Calculated properties

Formula, Symmetry, Case, Method, Remark, Result, lab value
trigonal AgAu2In, P3m1, -, DFT-PBEsol, doubtful, DOS within ~0.2 eV of EF 0.242 states/eV per atom, -
Cu3Au-type Pt3Sc, -, +4.5% [001] uniaxial strain, DFT-r2SCAN, -, "DOS within ~0.2 eV of EF 0.674 states/eV per atom; average Fermi velocity 3.926 10⁵ m/s; strain energy 19.74 meV/atom; σ (uniaxial, tension positive) 9.080 GPa", -
trigonal GaGeHPb, P3m1, -, PW91, -, DOS within ~0.2 eV of EF 0.216 states/eV per atom; average Fermi velocity 5.787 10⁵ m/s, -
cubic Cu2TaTi, Fm-3m, lattice fixed to that of TiTaMo2, WC, -, DOS within ~0.2 eV of EF 1.257 states/eV per atom; average Fermi velocity 1.895 10⁵ m/s, -
cubic titanium hydride, -, (001) in-plane biaxial strain of -1.5%, DFT-PBEsol, -, "DOS within ~0.2 eV of EF 0.490 states/eV per atom; average Fermi velocity 2.028 10⁵ m/s; direction-averaged ωp 2.988 eV; ħω_p,ab 3.054 eV; Drude plasma energy ħω_p along the c axis 2.851 eV; ρ × λ (directional average) 13.08 10⁻¹⁶ Ω m²", -
rock-salt hafnium carbide, Fm-3m, -1.5% [001] uniaxial strain, DFT-PBEsol, -, "DOS within ~0.2 eV of EF 0.143 states/eV per atom; direction-averaged ωp 3.537 eV; ħω_p,ab 3.546 eV; Drude plasma energy ħω_p along the c axis 3.517 eV; ρ × λ (directional average) 27.86 10⁻¹⁶ Ω m²; in-plane ρ0 × λ (⊥ c) 27.46 10⁻¹⁶ Ω m²", -
cubic titanium (Ti), Fm-3m, "(111) biaxial strain, ε∥ = +1.6%, ε⊥ = 0", DFT-PBE, -, "DOS within ~0.2 eV of EF 1.790 states/eV per atom; average Fermi velocity 3.229 10⁵ m/s; direction-averaged ωp 5.529 eV; ħω_p,ab 5.545 eV; Drude plasma energy ħω_p along the c axis 5.496 eV; ρ × λ (directional average) 5.740 10⁻¹⁶ Ω m²", unstrained Ti (P63/mmc): plasma energy = 2.52 eV (Drude fit by eye to infrared optical constants)
cubic LiNi2Si, Fm-3m, -, DFT (LDA), -, DOS within ~0.2 eV of EF 0.538 states/eV per atom; average Fermi velocity 5.500 10⁵ m/s, -
titanium nitride (TiN), -, -, rev-vdW-DF2, -, DOS within ~0.2 eV of EF 0.423 states/eV per atom; average Fermi velocity 7.007 10⁵ m/s; direction-averaged ωp 7.676 eV; ρ × λ (directional average) 6.019 10⁻¹⁶ Ω m², plasma energy = 7 eV
tetragonal Mo2Ta, I4/mmm, lattice fixed to that of TaNi2, DFT-PBEsol, -, "DOS within ~0.2 eV of EF 0.604 states/eV per atom; average Fermi velocity 7.425 10⁵ m/s; direction-averaged ωp 9.660 eV; ħω_p,ab 9.609 eV; Drude plasma energy ħω_p along the c axis 9.761 eV; ρ × λ (directional average) 4.979 10⁻¹⁶ Ω m²", -
trigonal ordered GaP0.5Sb0.5, P3m1, lattice fixed to that of In2PSb, DFT-PBE, -, DOS within ~0.2 eV of EF 0.110 states/eV per atom, -
B2 AgLi, -, -, DFT-PBEsol, -, DOS within ~0.2 eV of EF 0.293 states/eV per atom; direction-averaged ωp 7.666 eV; ρ × λ (directional average) 9.441 10⁻¹⁶ Ω m², -
tetragonal AlCoCu2, P4mm, -, WC, -, DOS within ~0.2 eV of EF 0.532 states/eV per atom; average Fermi velocity 3.463 10⁵ m/s; max. atomic spin moment ms 0.028 Bohr magnetons, -
cubic magnesium silver antimonide (MgAgSb), F-43m, under 6 GPa, DFT-r2SCAN, -, DOS within ~0.2 eV of EF 0.099 states/eV per atom, -
gold (Au), -, under 1.5 GPa, PBE+SOC, -, DOS within ~0.2 eV of EF 0.293 states/eV per atom; average Fermi velocity 13.06 10⁵ m/s, -
antifluorite magnesium stannide, -, (001) in-plane biaxial strain of -1.5%, DFT-PBEsol, -, DOS within ~0.2 eV of EF 0.084 states/eV per atom; strain energy 3.016 meV/atom; half-trace of the in-plane stress tensor (compression negative) -1.304 GPa, -